HSE gives Sc2PbSnO6 in R3, no. 146 an E_form of -2.49 eV atom⁻¹.
HSE predicts that Cr2SiMoC4 in P3m1, no. 156 (on the lattice of Ti2SiMoC4) has a calculated band gap of 0.00 eV.
r²SCAN predicts that Hf2InGa in Amm2, no. 38 has a crystal density of 11.16 g/cm3, an average distance from each atom to its closest neighbor of 2.770 Å, an a-axis length of 4.247 Å, a b lattice parameter of 3.357 Å, a lattice parameter c of 11.30 Å and a mean distance between the indium site and the 9 closest atoms of 2.947 Å.
r²SCAN predicts that RbK2H2F in I4/mmm, no. 139 (+1.5% biaxial strain in the (001) plane, other dimensions held) (remark: without LO-TO splitting) has a top zone-centre optical mode of 759 cm⁻¹.
Measurements on TiCoSb (F-43m) find a hole mass of 0.59 m_e (half-Heusler C1b, single crystal, light holes, ARPES). GGA-PBEsol gives half-Heusler titanium cobalt antimonide (remark: doubtful) a harmonic average of the effective mass of holes over crystal directions of 0.761 m0.
DFT-LDA gives half-Heusler CdCuSb a volume of 19.7 Å3/atom.
HSE gives Mg2ScCu3 in P4/mmm a calculated band gap of 0.00 eV.
GGA-PBEsol gives BaCa2LaIr in P4/mmm, no. 123 (on the lattice of BaCa2LaNi) a c-axis resistivity–mean free path product of 26.80 10⁻¹⁶ Ω m².